DFT results

With PBE+D3(BJ), we obtain for 2H-tungsten(IV) selenide a low-frequency dielectric constant of 13.3. When WSe2 (P63/mmc) is measured, the static permittivity is 9 (along c). With DFT (PBE), we obtain for GaHF2 in P4/mmm, no. 123 (remark: doubtful) a low-frequency dielectric constant of 26.7. Calculations on 10H-carborundum in P3m1, no. 156 ((0001) plane strained biaxially by +3.6%, remaining dimensions unchanged) with DFT (PBEsol) yield a low-frequency dielectric constant of 11.0. When unstrained SiC (wurtzite, 6-layer polytype, P63mc) is measured, the static permittivity is 10.32 (listed c/a implies six-layer (6H) cell). With DFT (PBE), we obtain for magnesium metavanadate (MgV2O6) in C2/m, no. 12 (pressure: 2.5 GPa) a low-frequency dielectric constant of 11.2. With DFT (PBE), we obtain for rutile GeO2 in P42/mnm (remark: doubtful) a low-frequency dielectric constant of 15.3. When it is measured, the static permittivity is 14.5 (single crystal, in the basal plane, infrared reflectance). Calculations on strontium dichloride (SrCl2) in Pnnm, no. 58 with DFT (PBEsol) yield a low-frequency dielectric constant of 7.2. In the lab, SrCl2 (Fm-3m) shows a static permittivity of 9.19 (298 K). Calculations on BeZnTe2 in P3m1, no. 156 with DFT (PBEsol) yield a low-frequency dielectric constant of 9.7. Calculations on ScGaAl2N4 in P2/m with DFT (PBEsol) yield a low-frequency dielectric constant of 34.5. With PBE+D3(BJ), we obtain for GeSiC2 in P-6m2, no. 187 ((0001) plane strained biaxially by +1.5%, remaining dimensions unchanged) a low-frequency dielectric constant of 15.9. With DFT (PBE), we obtain for zinc-blende ZnS in F-43m, no. 216 (pressure: 3 GPa) a low-frequency dielectric constant of 8.9. In the lab, ZnS (cubic, F-43m) at ambient pressure shows a static permittivity of 8.32. With DFT (PBEsol), we obtain for rhombohedral perovskite lanthanum aluminium oxide a low-frequency dielectric constant of 26.6. Measurements on it find a static permittivity of 24 (pseudocubic). Calculations on hafnium zirconate (HfZrO4) in I-4m2, no. 119 with DFT (PBE) yield a low-frequency dielectric constant of 14.9. When Hf0.5Zr0.5O2 (alloy, Pca21) is measured, the static permittivity is 33.66 (at 100 kHz, 12 nm ALD ferroelectric film between TiN electrodes, annealed at 500 °C, from butterfly-shaped voltage sweep, capacitance-voltage). With DFT (PBE), we obtain for aluminum orthoniobate (AlNbO4) in P-4m2, no. 115 a low-frequency dielectric constant of 186.1. In experiments on AlNbO4 (C2/m), the static permittivity is 12 (ceramic, at microwave frequency). With r2SCAN meta-GGA, we obtain for α-disodium molybdate (under uniaxial strain of +0.5% in the [001] direction) a low-frequency dielectric constant of 6.0. In experiments on unstrained Na2MoO4 (Fd-3m), the static permittivity is 4.1 (ceramic, microwave, 13.394 GHz). Calculations on wurtzite magnesium telluride (+0.5% equibiaxial strain in (0001)) with DFT (PBE) yield a low-frequency dielectric constant of 8.1. Measurements on unstrained MgTe (β, wurtzite, P63mc) find a static permittivity of 6.1. Calculations on KO3Br in R3m (-2% biaxial strain in the (0001) plane) with DFT (PBE) yield a low-frequency dielectric constant of 6.1. When unstrained KO3Br (R3m) is measured, the static permittivity is 7.3 (298 K, at 2 MHz). Calculations on Na6Cl5Br in Cmmm, no. 65 ((010) plane strained biaxially by -1.5%, remaining dimensions unchanged) with DFT (PBE) yield a low-frequency dielectric constant of 6.2. Calculations on tetragonal yttrium oxide chloride (strained +2.25% in shear between [001] and [100]) with DFT-LDA yield a low-frequency dielectric constant of 15.0. Calculations on half-Heusler LiMgAs (under uniaxial strain of -0.75% in the [001] direction) with DFT (PBE) yield a low-frequency dielectric constant of 12.7. With DFT (PBEsol), we obtain for anatase-type zirconium(IV) oxide in I4_1/amd, no. 141 (under uniaxial strain of -1.5% in the [001] direction) a low-frequency dielectric constant of 15.9. In the lab, unstrained ZrO2 (phase not stated) shows a static permittivity of 25 (approximate value). With DFT (PBE), we obtain for dicesium oxide (Cs2O) in R-3m, no. 166 (under uniaxial strain of -1.5% in the [1-100] direction) (remark: doubtful) a low-frequency dielectric constant of 12.1. Calculations on wurtzite boron nitride (under uniaxial strain of +1.5% in the [0001] direction) with PBEsol+D3(BJ) yield a low-frequency dielectric constant of 6.9. Experimentally, unstrained BN (phase not stated) has a static permittivity of 4.1 (ceramic, at 1 MHz). Calculations on elpasolite cesium lithium lanthanum chloride (strained +1.5% in shear between [001] and [110]) with DFT (PBEsol) yield a low-frequency dielectric constant of 11.4. With DFT (PBEsol), we obtain for AlInO3 in P6_3/mmc, no. 194 (in the ScInO3 lattice) a low-frequency dielectric constant of 16.1. With DFT (PBEsol), we obtain for delafossite CuRhO2 in R-3m, no. 166 (strained +1.5% in shear between [0001] and [1-100]) (remark: doubtful) a low-frequency dielectric constant of 13.4. Calculations on alpha-quartz SiO2 in P3221 with DFT (PBE) yield a low-frequency dielectric constant of 4.6. Measurements on SiO2 (P3221) find a static permittivity of 4.52 (quartz). Calculations on cubic mercury difluoride (pressure: 2.5 GPa) with PBE+D3(BJ) (remark: doubtful) yield a low-frequency dielectric constant of 10.5. With DFT (PBE), we obtain for GaAl2PAs2 in P3m1, no. 156 (+2.25% equibiaxial strain in (0001)) (remark: doubtful) a low-frequency dielectric constant of 13.2. Calculations on Sc2InGaO6 in P-3m1 (+1.5% uniaxial strain along [0001]) with DFT (PBE) yield a low-frequency dielectric constant of 34.1. With DFT (PBEsol), we obtain for SnSiC2 in P6_3mc, no. 186 a low-frequency dielectric constant of 12.1. Calculations on aluminium trichloride (AlCl3) in C2/m, no. 12 (-0.75% equibiaxial strain in (001)) with PBE+D3(BJ) yield a low-frequency dielectric constant of 5.6. Calculations on beta-trisilicon tetranitride (pressure: 20 GPa) with DFT (PBEsol) yield a low-frequency dielectric constant of 8.2. As measured, Si3N4 (P63/m) at ambient pressure has a static permittivity of 7.9 (ceramic, hot-pressed, at 10 GHz).